compound	symmetry	system	method	remark	result	experiment
trigonal GaMnInBr6	P312	-	PBEsol	-	magnetic moment 0.56 μB/atom	-
triclinic ordered GaTeCl0.5Br0.5	P1	ordered P1 structure	r²SCANh	doubtful: it includes the strain energy of another functional's geometry	energy relative to the Cm order 0.259 meV/atom	-
tetragonal SnCo2Pd5	I4/mmm	-	MS-B86bl	-	density of states within about 0.2 eV of the Fermi level 0.980 states/eV per atom; spin polarisation near the Fermi level -64.51 %; largest spin moment on one atom 2.188 μB	-
cubic Ba4AsTe3	Pm-3m	-	rMS-RPBEl	-	density of states within about 0.2 eV of the Fermi level 0.696 states/eV per atom	-
MnCoNi2	Pmmm	-1.5% biaxial strain in the (001) plane	LDA	-	magnetic moment 0.00 μB/atom	-
trigonal ordered Ge0.5Sn0.5S1.25Se0.75	P3m1	at 2 GPa	HSE12	-	calculated band gap 0.94 eV	-
hexagonal hafnium(III) nitride	P63/mmc	initial space group P63/mmc	r²SCAN	doubtful	mean Fermi velocity 5.092 10⁵ m/s	-
Ir3Pd5	P4/mmm	-	vdW-DF2	-	density of states within about 0.2 eV of the Fermi level 1.894 states/eV per atom	-
tetragonal Ag3Mg4	I4/mmm	-	PET-OMAD-S (machine-learned potential)	without LO-TO splitting	highest zone-center phonon 263 cm-1	-
monoclinic C2H4Sb4	P21/c	ε_biax = -2% in the (010) plane	HSE06+D3(BJ)	-	density of states within about 0.4 eV of the Fermi level 0.119 states/eV per atom	-
hexagonal Sn2Nb	P6422	-	PBEsol	-	lattice constant a 5.324 Å; lattice constant c 7.393 Å; density 9.068 g/cm³; mean distance to the nearest neighbour 2.902 Å	Sn2Nb (Fddd): density 8.08 g/cm³
Sb4Al3P6As	R3m	-	PBEsol	-	density of states within about 0.4 eV of the Fermi level 0.270 states/eV per atom	-
trigonal IrKS2	P-3m1	-	Hartree-Fock+SOC	-	volume 21.8 Å³/atom	-
delafossite CuGaO2	R-3m	+1.5% uniaxial strain along [11-20]	r²SCAN	-	energy relative to the unstrained cell 1.549 meV/atom; uniaxial stress, positive in tension 3.144 GPa	-
TaNi7	Fm-3m	-	r²SCAN	-	lattice constant a 7.133 Å; density 10.83 g/cm³; mean distance to the nearest neighbour 2.522 Å	-
tetragonal Ga2Sc2YN5	I4/mmm	using the YSc2In2N5 cell parameters	LDA	-	density of states within about 0.2 eV of the Fermi level 0.064 states/eV per atom	-
monoclinic C15H7Cl2N4O2	P21/c	at 0.5 GPa	HSE06+D3(BJ)	doubtful: the cell isn't fully relaxed	volume 11.1 Å³/atom	C15H7Cl2N4O2 (P21/c) at ambient pressure: volume 11.85 Å³/atom (293 K, diffraction)
trigonal NbHfCGe	P-3m1	using the HfNbCSn cell parameters	r²SCAN	-	mean distance to the nearest neighbour 2.432 Å; mean distance from the Ge site to its 12 nearest neighbours 3.136 Å	-
orthorhombic Rh5Nb	Cmmm	ε_biax = -0.8% in the (010) plane	PBEsol	-	volume 13.9 Å³/atom	-
ferberite (ferrous tungstate)	P2/c	-	LDA+U	-	magnetic moment 0.67 μB/atom	-
hexagonal arsenic monoselenide	P63/mmc	at 4.5 GPa	MVS	doubtful	density of states within about 0.2 eV of the Fermi level 0.433 states/eV per atom	-
chalcopyrite zinc silicon diphosphide	I-42d	ε_biax = -2.4% in the (110) plane	GW (G₀W₀@r²SCAN)	-	calculated smallest direct gap 1.731 eV	unstrained ZnSiP2 (I-42d): smallest direct gap 2.96 eV (298 K)
orthorhombic Zn3MgCsAs3	Pmm2	-	PBEsol+D3	-	calculated band gap 0.23 eV	-
rhombohedral CSi5	R32	-	HSE06	-	calculated smallest direct gap 1.527 eV	-
trigonal Sn3TaTe8	P-3m1	-	r²SCAN+D3(BJ)	-	formation energy -0.16 eV/atom	-
rhombohedral SnPbLa2O6	R3	-	HSE06	-	volume 16.3 Å³/atom	-
Ba6MgCu	I4/mmm	-	HSE06	-	calculated band gap 0.00 eV	-
triclinic C6H8B2O4	P-1	ε_biax = +1.2% in the (010) plane	GW (G₀W₀@r²SCAN)	-	calculated smallest direct gap 5.936 eV	-
L10 PtNi	-	ε_biax = -1.2% in the (100) plane	WC	-	magnetic moment 0.42 μB/atom	unstrained Ni0.5Pt0.5 (alloy, Fm-3m): saturation moment per atom 0.22 μB (average moment per atom)
tetragonal Ru2ScZr2Mg	I4/mmm	-	PET-OMAD-S (machine-learned potential)	-	volume 18.5 Å³/atom	-
tetragonal Mo5W4Al	P4/mmm	-	PET-OMAD-S (machine-learned potential)	-	shear modulus (Hill average) 95.70 GPa; Young's modulus (Hill average) 254.5 GPa; elastic constant C11 385.0 GPa; elastic constant C12 192.1 GPa; elastic constant C13 187.2 GPa; elastic constant C33 342.0 GPa	-
ScMnGe	P-62m	-	SevenNet-l3i5 (machine-learned potential)	-	shear modulus (Hill average) 39.15 GPa; Young's modulus (Hill average) 103.9 GPa; elastic constant C11 140.9 GPa; elastic constant C12 67.05 GPa; elastic constant C13 86.92 GPa; elastic constant C33 143.7 GPa	-